Simulation summary

1. B1 scandium phosphide: PET-OMAD-S (machine-learned potential) VRH shear modulus G 60.15 GPa, E_VRH 150.1 GPa, elastic constant C11 239.3 GPa, elastic constant C12 28.78 GPa, elastic constant C44 40.60 GPa, Hill-averaged Poisson ratio 0.247
2. TiW₂S₅Se, 2D form: GGA-PBE ⟨dNN⟩ 2.424 angstrom, vertical distance between the top and bottom atoms 3.316 angstrom, a 3.247 angstrom, lattice constant b 17.01 angstrom, average of the 6 shortest interatomic distances from the Ti site 2.476 angstrom
3. B2 TiPt (Pm-3m): GGA-PBE formation energy per atom -0.8 eV atom⁻¹
4. In₃As₂Sb (P1, no. 1): HSEsol computed E_gap 0.0 eV
5. Al₄P₃As (Pmm2, no. 25): r2SCAN meta-GGA min. optical phonon freq. at Γ (imag. as negative) 107.4 cm⁻¹
6. cubic zirconium dioxide (Fm3̄m, no. 225): GGA-PBEsol VRH shear modulus G 111.1 GPa, E_VRH 290.9 GPa, elastic constant C11 550.3 GPa, elastic constant C12 107.2 GPa, elastic constant C44 67.22 GPa [experiment: Young's modulus = 210 GPa (cubic), C11 = 410 GPa (cubic, single crystal, Y2O3-stabilised, 4-20 wt% Y2O3), C12 = 110 GPa (cubic, single crystal), C44 = 60 GPa (cubic, single crystal); ZrO2 (monoclinic, P21/c): shear modulus = 97 GPa (polycrystal, extrapolated to zero porosity)]
7. GeSi4C5 (R3m): rev-vdW-DF2 computed E_gap 1.8 eV
8. AlNiNd₃S₇ (P6₃, no. 173): GGA-PBE cell volume per atom 22 Å3/atom
9. alpha-chromium: r2SCAN meta-GGA elastic constant C44 99.32 GPa, Hill-averaged Poisson ratio 0.298, polycrystalline P-wave velocity 7.745 km/s, transverse acoustic velocity vT in polycrystalline form 4.153 km/s, elastic-constant Debye temperature TD 616.9 K [experiment: C44 = 99 GPa (bcc, 298 K), Poisson's ratio = 0.21 (isotropic), longitudinal speed of sound = 6608 m/s (293 K), transverse speed of sound = 4.01 km/s, Debye temperature = 630 K (calorimetric, low-temperature limit)]
10. YScGaN3 (P3m1): GGA-PBE hole effective mass (harmonic mean over directions) 0.648 m_e
11. BaHfO2 (R3m): SevenNet-0 (machine-learned potential) VRH shear modulus G 21.13 GPa, E_VRH 58.20 GPa, elastic constant C11 129.1 GPa, elastic constant C12 98.49 GPa, elastic constant C13 38.50 GPa, elastic constant C33 117.2 GPa
12. Zn₃Cd₄BeTe₈ (Pm, no. 6): DFT-LDA conduction-band effective mass 0.09 m_e
13. stannite copper manganese tin sulfide: GGA-PBEsol magnetization M 0.6 μ_B/atom [experiment: saturation moment per atom = 0.5875 μB (in a saturating field, 1.4 K, vibrating-sample magnetometry)]
14. zinc metasilicate (R32, no. 155): GGA-PBEsol bulk modulus B0 231 GPa [experiment: ZnSiO3 (high-pressure P21/c clinopyroxene): bulk modulus = 68 GPa (high-pressure phase, K0 referred to zero pressure)]
15. SnGeBi₄S₈ (C2/m, no. 12): PBE0 computed E_gap 1.7 eV
16. GeSi₅N₈ (I4̄, no. 82), uniaxial [110] strain of -1%: PET-MAD-S 1.6 (machine-learned potential) cell volume per atom 10 Å3/atom